First-principles data

tetragonal ZrInAl (I4_1/amd) / rev-vdW-DF2 / volume 19.9 Å³/atom
ThGeSe (I4/mmm) / r²SCAN / volume 24.3 Å³/atom
tetragonal Pd5Ag4 (I4/mmm) / r²SCAN / volume 15.9 Å³/atom
θ-dinickel silicide / r²SCAN / volume 10.6 Å³/atom [experiment: volume = 10.51 Å³/atom (diffraction)]
monoclinic RbAuS3 (C2/c) / r²SCAN+rVV10 / volume 26.8 Å³/atom
C-type aluminum metaphosphate / r²SCAN / volume 11.5 Å³/atom [experiment: volume = 11.39 Å³/atom (diffraction)]
cubic Ba6Mg23 (Fm-3m) / r²SCAN / volume 30.4 Å³/atom
cubic RbBi2 (Fd-3m) / r²SCAN+rVV10 / volume 36.3 Å³/atom